Calculated properties

| Formula | Space group | System | Method | Remark | Result | experimental value |
|---|---|---|---|---|---|---|
| B4P2AsSb | P-4m2 | - | DD-r²SCANH | - | calculated widest gap near the Fermi level 1.363 eV; calculated gap between filled and empty levels 1.363 eV | - |
| ScHf2NbO8 | I-4 | neutral Sc-on-Hf antisite defect (Sc_Hf) (8-fold site), 24-atom simulation cell | HSE06 | doubtful: a hybrid seldom loses a moment, so this one has probably kept a false state from its start | calculated widest gap near the Fermi level 4.451 eV; calculated gap between filled and empty levels 0.000 eV; net spin moment of the cell 0.000 μB; largest spin moment on one atom 0.110 μB | - |
| CaGeO3 wollastonite | P-1 | - | GAM | - | calculated widest gap near the Fermi level 3.702 eV; calculated gap between filled and empty levels 3.702 eV | - |
| Cd3ZnS2Te2 | Pm | neutral Zn vacancy (V_Zn), 32-atom simulation cell | HSE06 | - | calculated widest gap near the Fermi level 1.284 eV; calculated gap between filled and empty levels 0.000 eV | - |
| Y2MnZrS6 | R3 | neutral S interstitial (S_i), 30-atom simulation cell | HSE06 | - | calculated widest gap near the Fermi level 2.326 eV; calculated gap between filled and empty levels 2.326 eV; net spin moment of the cell 15 μB; largest spin moment on one atom 4.505 μB | - |
| Ti5Pt5Ge2Si3 | Imm2 | Hf substituting for Ti (site 1 of 3), 20% Hf | DD-RSH-CAM+SOC | - | calculated widest gap near the Fermi level 1.387 eV; calculated gap between filled and empty levels 1.387 eV | - |
| Rb2PdI2Br4 | I4/mmm | - | HSE06 | - | calculated widest gap near the Fermi level 1.299 eV; calculated gap between filled and empty levels 1.299 eV | - |
| SnGe3Se8 | C2 | Si atom occupying a Ge lattice site (Si_Ge) (site 2 of 2), with 8.33% silicon | WC | - | calculated widest gap near the Fermi level 1.650 eV; calculated gap between filled and empty levels 1.650 eV | - |
| GaAlNSb | Cc | - | HSE06 | - | calculated widest gap near the Fermi level 1.107 eV; calculated gap between filled and empty levels 1.107 eV | - |
| kagome-staircase Ni3V2O8 | - | Li atom occupying a vanadium lattice site (Li_V), site fraction 1/4 | HSE06 | - | calculated widest gap near the Fermi level 0.530 eV; calculated gap between filled and empty levels 0.436 eV; net spin moment of the cell 10 μB; largest spin moment on one atom 1.722 μB | undoped Ni3V2O8 (Kagome staircase, Cmce): band gap = 2.29 eV (single crystal, 300 K, optical absorption) |
| SrCaGe | P31m | Ta atom occupying a Sr lattice site (Ta_Sr), site fraction 1/9 | HISS | - | calculated widest gap near the Fermi level 0.257 eV; calculated gap between filled and empty levels 0.257 eV; net spin moment of the cell 1 μB; largest spin moment on one atom 0.113 μB | - |
| LiScTi2O6 | Pmc21 | Zn atom occupying a Li lattice site (Zn_Li), site fraction 1/4 | r²SCAN+rVV10 | - | calculated widest gap near the Fermi level 3.521 eV; calculated gap between filled and empty levels 0.000 eV | - |
| BaFeO6I | P312 | neutral O vacancy (V_O), 27-atom simulation cell | HSE06 | not the ground state | calculated widest gap near the Fermi level 2.716 eV; calculated gap between filled and empty levels 2.716 eV; net spin moment of the cell 15 μB; largest spin moment on one atom 4.134 μB | - |
| NaLi2InF6 | R3 | - | DD-r²SCANH | - | calculated widest gap near the Fermi level 11.45 eV; calculated gap between filled and empty levels 11.45 eV | - |
| ferroelectric LiTaO3 | R3c | - | LDA | - | calculated widest gap near the Fermi level 3.691 eV; calculated gap between filled and empty levels 3.691 eV | band gap = 4.7 eV |
| Y3TaO7 | Cmcm | La atom occupying an Y lattice site (La_Y) (8-fold site), site fraction 1/12 | HSE06 | - | calculated widest gap near the Fermi level 5.241 eV; calculated gap between filled and empty levels 5.241 eV | - |
| PtSSe | - | Te substituting for Se (site 2 of 3) in a sheet, 1 in 9 | MS0 | - | calculated widest gap near the Fermi level 1.502 eV; calculated gap between filled and empty levels 1.502 eV | - |
| BaBiSe3 | P-1 | neutral Se vacancy (4-fold site), 30-atom cell | LDA | - | calculated widest gap near the Fermi level 0.903 eV; calculated gap between filled and empty levels 0.903 eV | undoped BaBiSe3 (orthorhombic BaBiSe3 type, P212121): band gap = 0.9 eV (powder, 300 K, diffuse reflectance) |
| KNa2SbCl6 | R3 | Pb substituting for Na (site 1 of 2), 1 in 8 | TPSSh | - | calculated widest gap near the Fermi level 3.449 eV; net spin moment of the cell 1 μB; largest spin moment on one atom 0.159 μB | - |
| Sr2ZnPBi | P-1 | Ge atom occupying a Bi lattice site (Ge_Bi), site fraction 1/6 | HSE06 | - | calculated widest gap near the Fermi level 0.618 eV; calculated gap between filled and empty levels 0.000 eV | - |
| LiLa2FeO6 | R-3 | Ti atom occupying a Fe lattice site (Ti_Fe), site fraction 1/4 | HISS | not the ground state | calculated widest gap near the Fermi level 2.369 eV; calculated gap between filled and empty levels 0.375 eV; largest spin moment on one atom 2.836 μB | - |
| BeSnPAs | Cc | neutral P vacancy (V_P), 32-atom simulation cell | PBEsol | - | calculated widest gap near the Fermi level 0.288 eV; calculated gap between filled and empty levels 0.000 eV | - |
| KNa2PO3S | Cm | Sb atom occupying a S lattice site (Sb_S), site fraction 1/4 | TASK | - | calculated widest gap near the Fermi level 3.376 eV; calculated gap between filled and empty levels 1.125 eV | - |
| AgCN4H4 | P-1 | neutral H vacancy (V_H) (site 3 of 4), 40-atom simulation cell | r²SCAN+D3(BJ) | - | calculated widest gap near the Fermi level 2.057 eV; calculated gap between filled and empty levels 2.057 eV | - |